{"compound": "TiNbMoRh", "space_group": "P4mm, No. 99", "method": "DFT (r2SCAN)", "heat of formation [eV/atom]": -0.43}
{"compound": "KLiMgCl₄", "space_group": "P2₁/m, No. 11", "method": "r2SCAN+rVV10", "hole eff. mass (b direction) [m0]": 0.74, "mh* (4° from a) [m0]": 5.2, "effective hole mass along a direction tilted 4° from the normal to the a–b plane [m0]": 42}
{"compound": "ordered Ta₀.₂₅Nb₀.₇₅Mo", "space_group": "Pmmm, No. 47", "method": "DFT (r2SCAN)", "width of the hyperbolic region [eV]": 0.00, "average interband ε₂ between 800 and 2500 nm": 31}
{"compound": "TiPd₅Au₂", "space_group": "I4/mmm, No. 139", "method": "DFT (r2SCAN)", "R(450 nm) [%]": 65, "R(550 nm) [%]": 67, "R(633 nm) [%]": 71, "R(650 nm) [%]": 71}
{"compound": "barium titanium sulfide", "space_group": "Pnma, No. 62", "method": "hybrid DFT (HSE06)", "calculated minimum vertical gap between the valence and conduction bands [eV]": 0.74, "calculated band gap including spin-orbit coupling [eV]": 0.70, "calculated direct band gap with SOC [eV]": 0.71, "experiment": "BaTiS3 (hexagonal, P63cm): band gap 0.3 eV (approximate value); BaTiS3 (quasi-1D hexagonal, P63cm): band gap 0.35 eV (polarised infrared transmission)"}
{"compound": "C12H8N4O", "space_group": "Fdd2", "method": "r2SCAN+rVV10", "atomic volume [A^3/atom]": 10.4}
{"compound": "LaMgIn₂", "space_group": "Cmcm, No. 63", "method": "DFT (r2SCAN)", "L* value": 80, "colour parameter a*": 1, "CIELAB b*": -3, "colour coordinate C* (CIELAB)": 3}
{"compound": "La₂YP₃", "space_group": "I4/mmm, No. 139", "method": "r2SCAN+rVV10", "Im ε_inter at ħω = 0.5 eV": 8.3, "Im ε_inter at ħω = 0.75 eV": 10, "Im ε_inter at ħω = 1 eV": 9.0, "Im ε_inter at ħω = 1.25 eV": 8.6, "Im ε_inter at ħω = 1.5 eV": 8.4, "Im ε_inter at ħω = 2 eV": 8.4}
{"compound": "ordered Ba₀.₇₅Sr₀.₂₅Br₂", "space_group": "I4/mmm, No. 139", "method": "r2SCAN+rVV10", "Sr-site Vzz [×10²¹ V/m²]": 0.007, "quadrupole asymmetry parameter for strontium": 0.00, "Sr quadrupolar coupling constant CQ (absolute value) [MHz]": 0.055, "highest-frequency Sr NQR line [MHz]": 0.009, "Br-site Vzz [×10²¹ V/m²]": 1.91, "quadrupole asymmetry parameter for bromine": 0.14}
{"compound": "CaRh₂", "space_group": "P6₃/mmc, No. 194", "method": "hybrid DFT (HSE06)", "calculated energy gap [eV]": 0.00, "experiment": "CaRh2 (Fd-3m): band gap 0 eV (a metal, no gap)"}
{"compound": "LaPu2H8", "space_group": "Immm", "method": "DFT (r2SCAN)", "atomic volume [A^3/atom]": 10.9}
{"compound": "Ba₃Sn₂Sb₂", "space_group": "C2/m, No. 12", "method": "r2SCAN+rVV10", "Sn–Sb nearest-neighbor distance [Å]": 2.84, "Ba–Sn nearest-neighbor distance [Å]": 3.40}
{"compound": "ZnAl₂(SeO₃)₄", "space_group": "Pc, No. 7", "method": "DFT (r2SCAN)", "electron effective mass along a direction 11° from [101] [m0]": 1.4, "me* along b [m0]": 6.5, "electron effective mass along a direction 12° from [101̄] [m0]": 16}
{"compound": "CaPt₂Si₂", "space_group": "I4/mmm, No. 139", "method": "DFT (r2SCAN)", "maximum ρλ over the transport axes [×10⁻¹⁶ Ω m²]": 14.9}
{"compound": "Sc2GaF9", "space_group": "P-3m1", "method": "r2SCAN shifted to the HSE06 gap", "long-wavelength refractive index": 1.41, "high-frequency dielectric constant ε∞": 1.99, "refractive index n (λ = 589 nm)": 1.42, "static electronic birefringence": 0.001, "birefringence at 589 nm": 0.001, "Abbe value": 83}
{"compound": "Ni₇Pt₅", "space_group": "P2, No. 3", "method": "DFT (r2SCAN)", "incompressibility [GPa]": 218}
{"compound": "CsNaAc2O4", "space_group": "Cmcm", "method": "DFT (r2SCAN)", "electron occupation of the 5p subshell per cesium atom": 5.9, "cesium 5p band centre (filled states only, valence band top at zero) [eV]": -7.92, "electron occupation of the 6d subshell per actinium atom": 1.2, "actinium 6d band centre (filled states only, valence band top at zero) [eV]": -1.53, "electron occupation of the 5f subshell per actinium atom": 0.4, "actinium 5f band centre (filled states only, valence band top at zero) [eV]": -1.03}
{"compound": "NaAuUTe₃", "space_group": "Cmcm, No. 63", "method": "r2SCAN+rVV10", "Au–Te nearest-neighbor distance [Å]": 2.73, "U–Te nearest-neighbor distance [Å]": 3.09, "Na–Te nearest-neighbor distance [Å]": 3.28}
{"compound": "SrBi2As2", "space_group": "R-3m", "method": "r2SCAN+rVV10", "density of states at the Fermi energy including spin-orbit interaction [per eV per atom]": 0.32}
{"compound": "CoZnSb", "space_group": "F4̄3m, No. 216", "method": "DFT (r2SCAN)", "heat of formation [eV/atom]": 0.01}
{"compound": "K4Y3ScSe8", "space_group": "R-3m", "method": "hybrid DFT (HSE06)", "calculated energy gap [eV]": 2.58}
{"compound": "HfPt9Zn2", "space_group": "P4/mmm", "method": "DFT (r2SCAN)", "electron occupation of the 5d subshell per hafnium atom": 3.0, "Hf 5d-band center vs. EF (occupied states) [eV]": -3.79, "electron occupation of the 5d subshell per platinum atom": 9.0, "Pt 5d-band center vs. EF (occupied states) [eV]": -3.41, "electron occupation of the 3d subshell per zinc atom": 10, "Zn 3d-band center vs. EF (occupied states) [eV]": -7.02}
{"compound": "Zr₃AlO", "space_group": "Cmcm, No. 63", "method": "DFT (r2SCAN)", "plasma energy ħω_p [eV]": 3.59, "RMS Fermi velocity [×10⁵ m/s]": 4.22, "electrical resistivity times electron MFP [×10⁻¹⁶ Ω m²]": 16.6, "smallest intraband plasma frequency [eV]": 1.87, "Drude plasma energy (maximum over directions) [eV]": 5.11, "resistivity–mean free path product along the best axis [×10⁻¹⁶ Ω m²]": 8.36}
{"compound": "Sc2Pd2Ga", "space_group": "Immm", "method": "DFT (r2SCAN)", "electron occupation of the 4p subshell per gallium atom": 2.7, "Ga 4p-band center vs. EF (occupied states) [eV]": -2.71}